Hg1 S2 Se1 Zn2 (P3m1) by MACE-MPA-0 (machine-learned potential) → cell volume per atom 23.4 Å3/atom
ordered Hf$_{0.5}$Zr$_{0.5}$O$_{2}$ (P2$_{1}$/m), -0.5% equibiaxial strain in (010) by DFT (PBE) → cell volume per atom 11.3 Å3/atom
Pb1 Se2 Zn1 (P3m1), at 2 gigapascals by CHGNet 0.3.0 (machine-learned potential) → cell volume per atom 28.0 Å3/atom
InAlN2 (P3m1) by AM05 → cell volume per atom 13.1 Å3/atom
B5 In1 N6 (P$\bar{6}$m2) by rVV10 → cell volume per atom 11.6 Å3/atom
As4 Cd1 In4 S1 (R3m), +0.5% equibiaxial strain in (10$\bar{1}$0) by DFT (LDA) → cell volume per atom 27.2 Å3/atom
Cu1 Y1 (Pm$\bar{3}$m) by DFT (PBE) → cell volume per atom 21.1 Å3/atom
Co1 Ni2 Pt1 Si4 (Pm) by PW91 → cell volume per atom 13.0 Å3/atom
Sr3AsBi (Pm-3m), at 1.5 GPa by PET-OMat-S+D3(BJ) (machine-learned potential) → cell volume per atom 37.5 Å3/atom
Br3 Cd1 Cs1 (P6$_{3}$/mmc), under uniaxial strain of +1% in the [11$\bar{2}$0] direction by DFT (PBE) → cell volume per atom 37.5 Å3/atom [experimental value: unstrained Br3 Cd1 Cs1 (P63mc): volume = 34.87 Å³/atom (293 K, diffraction)]
Al1 Mg14 Sb1 (P$\bar{6}$m2), -3.6% equibiaxial strain in (10$\bar{1}$0) by DFT (PBE) → cell volume per atom 21.6 Å3/atom
anti-NiAs-type NbN by DFT (PBE) → cell volume per atom 10.7 Å3/atom [experimental value: volume = 10.55 Å³/atom (diffraction)]
Ga2 In1 N7 Sc2 Y2 (Imm2), -1% equibiaxial strain in (010) by DFT (PBEsol) → cell volume per atom 11.7 Å3/atom
Ni3 Pt1 Si4 (R3) by SevenNet-0 (machine-learned potential) → cell volume per atom 12.3 Å3/atom
β-tridymite SiO$_{2}$ (P6$_{3}$/mmc), +2% equibiaxial strain in (0001) by Vashishta (force field) → cell volume per atom 17.7 Å3/atom [experimental value: unstrained SiO2 (P63/mmc): volume = 15.23 Å³/atom (diffraction)]
NaLaTi2O6 (I-42m), -0.75% uniaxial strain along [001] by DFT (PBE) → cell volume per atom 11.7 Å3/atom
Cd2 Hg1 Te4 Zn1 (Cm) by PET-OMat-S (machine-learned potential) → cell volume per atom 33.2 Å3/atom
Ge5SiC2 (R3m), -1% biaxial strain in the (0001) plane by DFT (PBE) → cell volume per atom 17.3 Å3/atom
Ge3Si (P-4m2) by GFN1-xTB (tight binding) → cell volume per atom 23.7 Å3/atom
Cd1 Te1 by Stillinger-Weber (force field) → cell volume per atom 34.4 Å3/atom [experimental value: volume = 34.01 Å³/atom (diffraction)]
ordered Ga$_{0.5}$Al$_{0.5}$N (P3m1), under uniaxial strain of -0.75% in the [0001] direction by PET-OMat-S (machine-learned potential) → cell volume per atom 11.1 Å3/atom
4H-GeC, +1% equibiaxial strain in (0001) by DFT (r2SCAN) → cell volume per atom 12.1 Å3/atom
L12 LuAl$_{3}$, +2% equibiaxial strain in (001) by PET-OMAD-S (machine-learned potential) → cell volume per atom 18.5 Å3/atom
ordered AlP$_{0.875}$As$_{0.125}$ (R3m), +0.75% equibiaxial strain in (0001) by PET-OMAD-S (machine-learned potential) → cell volume per atom 21.0 Å3/atom